According to DD-r2SCANH, tetragonal ordered CsLiTe0.75Se0.25 [I4mm] has a calculated smallest direct gap of 3.973 eV. According to HSE06, Na3AuI2 [I4/mmm] has a ΔH_f of -1.0 eV atom⁻¹. At the PBEsol level, Ta3In [P4/mmm] (+1.6% uniaxial strain along [001]) shows a room-temperature resistivity of 26 micro-ohm cm. At the HSE06 level, orthorhombic Zr2AgAuZn2 [Amm2] shows a volume of 18 Å³/atom. At the HSE06 level, tetragonal MgAg2SnS4 [I-4] shows a volume of 24 Å³/atom. At the r2SCAN-L level, Cu2Ge [P-62m] (remark: doubtful: it includes the strain energy of another functional's geometry) shows a ΔH_f of 0.1 eV atom⁻¹. At the HSE06 level, tetragonal TaZn2Al [P4/mmm] shows a DOS within ~0.2 eV of E_F of 0.176 states/eV per atom, a Hill-averaged shear modulus G_H of 93.08 GPa, an isotropic Young's modulus in the Voigt–Reuss–Hill (VRH) scheme of 227.8 GPa, a C11 of 256.1 GPa, a C12 of 80.75 GPa and a C13 of 80.78 GPa. According to HSE06, Pb2ZnSe3 [Cc] (on the lattice of Cd2ZnSe3) has a mean nearest-neighbor separation of 2.575 Å and an average distance from the Pb site to its 4 nearest neighbors of 2.959 Å. At the r2SCAN level, trigonal ZnAgCl3 [P-31m] shows a lowest ω_opt(Γ) (< 0 if imaginary) of 21.13 cm-1, a mean electronic dielectric constant ε_∞ of 3.679, a static refractive index n(0) averaged over directions of 1.918 and a refractive index difference n_e − n_o of -0.128. At the PBEsol level, orthorhombic ordered In0.5Ga0.5As [Pmn2_1] shows a lowest ω_opt(Γ) (< 0 if imaginary) of 38.59 cm-1, a mean phonon thermal conductivity κ_ph at a temperature of 300 K of 13.15 W m⁻¹ K⁻¹ and a κ_l,avg (300 K, no isotope scattering) of 13.21 W m⁻¹ K⁻¹. In the lab, In0.5Ga0.5As (alloy, F-43m) shows a thermal conductivity of 0.05 W/(cm K) (polycrystal, lattice part, minimum of the alloy series). At the rMS-RPBEl level, hexagonal Pd2B [P6_3/mmc] shows a DOS within ~0.2 eV of E_F of 0.542 states/eV per atom. According to SG4, cubic ZnTe ([110] axis strained uniaxially by +2.4%) has a volume of 28 Å³/atom. Experiment gives unstrained ZnTe (F-43m) a volume of 28.22 Å³/atom (diffraction). According to GFN1-xTB (tight binding), tetragonal GaAl2P2As [I-4m2] has a volume of 22 Å³/atom. According to EAM (force field), rhombohedral Ta4Mo [R-3m] has a bulk modulus K of 203 GPa. At the HSE06 level, hexagonal LuCuSi [P6_3mc] (remark: without LO-TO splitting) shows an ω_max(Γ) of 319 cm-1. At the BEEF-vdW level, KH2I [Pmmn] (remark: doubtful: it relaxed to a cell whose proportions differ from the given one's by over 8%) shows a ΔH_f of -0.8 eV atom⁻¹. According to HISS, rhombohedral Ba2AgCu [R3m] has a volume of 41 Å³/atom. According to PBEsol, B2 VRu (biaxial ε_∥ = +1.5%, (110) plane) has a volume of 13 Å³/atom. Experimentally, unstrained VRu (Pm-3m) has a volume of 13.50 Å³/atom (diffraction). At the HSE06 level, monoclinic La4N2Se3 [C2/c] shows a calculated band gap of 2.4 eV. At the PET-OMAD-S+D3(BJ) (machine-learned potential) level, hexagonal YHBrI [P6_3mc] shows a volume of 22 Å³/atom. At the HSE06+D3(BJ) level, Zr2SnS5Se [P3m1] (at 1 GPa) shows a volume of 21 Å³/atom. According to TASK, orthorhombic MgZn2SeTe2 [Imm2] (+6.75% [100]/[010] shear strain) has a calculated band gap of 3.1 eV. At the PBEsol level, trigonal In6P3AsSb2 [P3m1] (remark: without LO-TO splitting) shows an ω_max(Γ) of 310 cm-1. At the r2SCAN level, β-Ga2O3 (biaxial ε_∥ = +1.2%, (100) plane) shows a total energy per atom referenced to zero strain of 2.356 meV/atom and an average in-plane stress (tensile positive) of 2.976 GPa.